First-principles data

Compound & Space group & Case & Theory & Remark & Mean atomic volume [Å3/atom] & experiment \\
\hline
TaNi$_{2}$B$_{4}$ & #71 & external pressure of 1.5 GPa & r2SCAN & - & 8.5 & - \\
Hf6CuTe2 & P-62m & - & PBEsol & - & 20.1 & - \\
Rb$_{2}$GeClBr$_{5}$ & #107 & under biaxial strain of +0.8% in the (001) plane & PET-MAD-S 1.6 (machine-learned potential) & - & 31.7 & - \\
PbGe3SSe3 & Cm & -1.5% uniaxial strain along [010] & r2SCAN+rVV10 & - & 24.0 & - \\
La2Ir3RhGe4 & P-4m2 & at 10 GPa & PET-OMat-S (machine-learned potential) & - & 17.9 & - \\
MnFeGe & Pmmn & at 4 GPa & PBEsol & - & 12.3 & - \\
Pb$_{5}$HgSeTe$_{5}$ & #156 & - & HSE06 & - & 33.1 & - \\
Li$_{6}$UO$_{6}$ & #148 & - & PBEsol & - & 11.4 & Li6UO6 (R-3m): volume = 11.35 Å³/atom (diffraction) \\
Mo$_{2}$NbGe$_{2}$ & #127 & - & SevenNet-l3i5 (machine-learned potential) & - & 16.3 & - \\
CuNbSe$_{3}$ & #12 & - & MACE-MPA-0 (machine-learned potential) & - & 23.5 & - \\
Po$_{3}$Sb$_{2}$ & #166 & - & rev-vdW-DF2 & - & 34.8 & - \\
In$_{4}$AlP$_{4}$Sb & #44 & external pressure of 1 GPa & PBEsol & - & 25.5 & - \\
Rh2CoAl4 & P4/mmm & - & MACE-MPA-0 (machine-learned potential) & - & 14.4 & - \\
C$_{4}$H$_{5}$I$_{3}$O$_{3}$ & #2 & external pressure of 6 GPa & HSE06+D3 & - & 12.4 & - \\
AlB$_{3}$N$_{3}$P & #38 & - & vdW-DF3-opt2 & - & 8.7 & - \\
TiWGe & #129 & - & PET-OMat-S (machine-learned potential) & - & 16.4 & - \\
CrPd5Te & P4/mmm & at 4 GPa & MACE-MPA-0 (machine-learned potential) & - & 16.6 & - \\
Sn$_{3}$Te$_{4}$ & #166 & - & rVV10 & - & 34.2 & - \\
LiLaO2 & R-3m & - & MACE-MPA-0+D3(BJ) (machine-learned potential) & - & 14.0 & - \\
PdGe2 & Cmce & - & HSE06 & - & 17.3 & - \\
zinc-blende InSb & F-43m & - & SCAN & - & 34.5 & volume = 33.98 Å³/atom (diffraction) \\
HgCdSSe & P3m1 & - & r2SCAN & - & 27.6 & - \\
monoclinic AlNbO$_{4}$ & #12 & under uniaxial strain of -0.8% in the [010] direction & PET-OMat-S (machine-learned potential) & - & 12.2 & - \\
Ti$_{2}$CSb & #194 & - & r2SCAN & - & 14.9 & - \\
AgCu$_{2}$Cl$_{4}$ & #111 & - & r2SCAN & - & 23.4 & - \\
In2BiSe & Imma & - & PBEsol & - & 27.2 & - \\
Sc$_{3}$PtNi$_{2}$ & #123 & - & MACE-MPA-0 (machine-learned potential) & - & 16.6 & - \\
CdSnSi$_{2}$O$_{7}$ & #5 & - & MACE-MPA-0 (machine-learned potential) & - & 12.4 & - \\
Mn$_{2}$FePtPd$_{2}$ & #99 & - & PBEsol & not the ground state & 14.0 & - \\
Be$_{4}$CdSnS$_{6}$ & #10 & - & HSE12s & doubtful: it relaxed to a cell whose proportions differ from the given one's by over 8% & 16.2 & - \\
Ga$_{2}$Al$_{2}$Se$_{3}$S & #156 & - & PET-OMAD-S+D3(BJ) (machine-learned potential) & - & 22.4 & - \\
Ti$_{5}$Mo$_{4}$Fe & #123 & - & r2SCAN & - & 15.2 & - \\